Simulation summary

SevenNet-0 (machine-learned potential) gives Nb2S5 (Pmmn) (remark: without LO-TO splitting) a maximum zone-center phonon frequency (no LO-TO splitting) of 525 cm^-1.
GGA-PBE gives Ti2Fe2Pb (P4/mbm) a magnetic moment of 0.55 Bohr magnetons per atom.
GGA-PBEsol predicts that PbLi₂Si (No. 194) (at a pressure of 0.5 GPa) has a volumetric change of -1.577 %.
HSE06@PBE gives Y₃SiF₅ (No. 189) a theoretical electronic band gap of 0.75 eV.
r²SCAN gives RhLaGe₃ (No. 107) (ε_biax = -2.4% in the (110) plane) a volume of 19.3 Å³ per atom.
HSE06@PBE predicts that a nanosheet of PbSn₃O₄ (+0.8% in-plane uniaxial strain perpendicular to the shortest lattice vector) has a theoretical electronic band gap of 3.61 eV.
GGA-PBEsol predicts that lead metastannate (PbSnO₃) (No. 99) (remark: without LO-TO splitting) has a maximum zone-center phonon frequency (no LO-TO splitting) of 645 cm^-1.
PET-OMAD-S (machine-learned potential) gives Al₂Ga₃InN₆ (No. 156) a volume of 11.7 Å³ per atom.
HSE06@PBE predicts that NbTaO₅ (No. 107) has a theoretical electronic band gap of 3.16 eV.
MACE-MPA-0 (machine-learned potential) gives SnAgAu₄La₂ (No. 166) a compression modulus of 69 GPa.
PET-OMAD-S (machine-learned potential) gives Ti₅TlS₈ (No. 12) (ε_biax = +1.2% in the (001) plane) a ΔE vs. the undeformed cell of 1.830 meV per atom and an average in-plane stress (σxx + σyy)/2 (tensile > 0) of 1.340 GPa.
DFT-LDA predicts that germanium disulphide-II has a lowest q = 0 optical phonon frequency ν_opt (minus sign if imaginary) of 92.34 cm^-1, an average ε∞ of 6.670, an orientationally averaged refractive index in the long-wavelength limit of 2.583 and a refractive index difference ne − no of 0.086. In experiments on GeS2 (amorphous), the refractive index is 2.2 (at 589 nm).
GGA-PBE gives NbTaAl₂N₄O₂ (No. 1) an a-axis length of 5.452 Å, a b-axis length of 5.833 Å, a lattice constant c of 5.841 Å, a density ρ of 4.170 g cm⁻³, a mean nearest-neighbour distance of 1.837 Å and a shortest N nearest-neighbour distance of 1.868 Å.
GGA-PBEsol gives ZnMnS₂ (No. 8) (ε_biax = -2% in the (010) plane) a volume of 19.1 Å³ per atom.
GGA-PBEsol predicts that Al₁₂Mo (No. 204) (uniaxially strained by -2% along [111]) has a volume of 16.3 Å³ per atom.
WC predicts that Ni₂CdO₄ (No. 227) (FM) has a mean density of states in a window of roughly ±0.4 eV centred on EF of 0.514 states/eV per atom, a spin polarization near the Fermi level of 77.39 % and a largest on-site spin moment of 0.751 μ_B.
GGA-PBEsol gives Li2TaNbO6 (R-3) a second-order elastic constant C13 of 104.8 GPa, a second-order elastic constant C33 of 285.2 GPa, a second-order elastic constant C44 of 111.3 GPa, an isotropic Poisson ratio (VRH) of 0.227, an aggregate compressional wave velocity VP of 6.833 km/s and a polycrystalline transverse sound velocity of 4.062 km/s.
GGA-PBE predicts that elemental gallium-I (ε_biax = +2.4% in the (100) plane) has a d_max from Ga to its first coordination shell of 2.800 Å and a strain along the (100) plane normal of -2.629 %.
PET-MAD-S 1.6 (machine-learned potential) predicts that MoW₂N₃ (No. 156) (ε_biax = +1% in the (0001) plane) has a ΔE vs. the undeformed cell of 1.909 meV per atom and an average in-plane stress (σxx + σyy)/2 (tensile > 0) of 2.747 GPa.
rigid-ion Morse (force field) predicts that zinc tin trioxide (ZnSnO₃) (No. 12) has a lowest q = 0 optical phonon frequency ν_opt (minus sign if imaginary) of 84.68 cm^-1.
r2SCAN+D4 gives AuCsO₂ (No. 194) a mean density of states in a window of roughly ±0.2 eV centred on EF of 0.407 states/eV per atom.
GGA-PBE gives TiZrBa₂O₆ (No. 44) (same cell size and shape as Pb₂ZrTiO₆) a mean nearest-neighbour distance of 2.178 Å and an average distance from the Ba site to its 5 nearest neighbors of 2.883 Å.
PW91 predicts that InNa (No. 59) has a volume of 28.0 Å³ per atom. In the lab, InNa (Fd-3m) shows a volume of 24.63 Å³/atom (diffraction).
GGA-PBE gives YSc (No. 166) a volume of 28.3 Å³ per atom.
GGA-PBEsol predicts that VSi₅C₆ (No. 115) ([001] axis strained by +2.25%, remaining dimensions unchanged) has a theoretical electronic band gap of 0.00 eV.
r2SCAN+rVV10 gives InBAsSb (No. 160) (remark: doubtful: it includes the strain energy of another functional's geometry) a formation energy per atom of 0.12 eV/atom.
GGA-PBEsol predicts that ZnAgMn₆N₂ (No. 123) has a theoretical electronic band gap of 0.00 eV.
TPSS predicts that Cu₅Ni (No. 12) (ε_biax = +1% in the (001) plane) has a mean density of states in a window of roughly ±0.2 eV centred on EF of 0.414 states/eV per atom.
PBE+D3(BJ) predicts that GeSiO₄ (No. 13) (ε_biax = +1% in the (001) plane) has a theoretical Eg (direct) of 2.595 eV.
HSE06@PBE gives Au₂Na₄SbAs (No. 38) ((100) plane strained biaxially by +1.5%, remaining dimensions unchanged) a theoretical Eg (direct) of 0.761 eV.
PET-OMAD-S (machine-learned potential) predicts that rock-salt beryllium monoxide has an energy relative to wurtzite of 427.0 meV per atom.
r²SCAN gives NbTaSb₂ (No. 8) a formation energy per atom of -0.10 eV/atom.